Simulation summary

NiCuAl2 (P4/mmm) was studied in PBEsol, where its elastic stiffness c13 equals 132.0 GPa, its elastic stiffness c33 equals 182.5 GPa, its elastic stiffness c44 equals 117.7 GPa, its ħω_p (directional average) equals 6.631 eV, its free-carrier plasma energy in the ab plane equals 6.889 eV and its Drude plasma frequency for light polarized along c equals 6.081 eV.

Within PBE+D3(BJ), ordered In0.5Ga0.5S (R3m) is found to have an elastic stiffness c13 of 11.42 GPa, an elastic stiffness c33 of 37.62 GPa and an elastic stiffness c44 of 11.68 GPa.

Within WC, Sc2GaN3 (I4/mmm) is found to have an elastic stiffness c13 of 131.9 GPa, an elastic stiffness c33 of 361.1 GPa, an elastic stiffness c44 of 154.6 GPa, a Voigt-Reuss-Hill Poisson ratio ν_VRH of 0.215, a longitudinal sound speed in the polycrystalline material of 8.784 km/s and a polycrystalline shear wave velocity of 5.290 km/s.

Within LDA, 1T-TiSe2 (P-3m1) is found to have an elastic stiffness c13 of 22.14 GPa, an elastic stiffness c33 of 71.85 GPa, an elastic stiffness c44 of 22.78 GPa and a Voigt-Reuss-Hill Poisson ratio ν_VRH of 0.232. When it is measured, the C33 is 39 GPa and the C44 is 14.3 GPa (trigonal, single crystal, inelastic neutron scattering).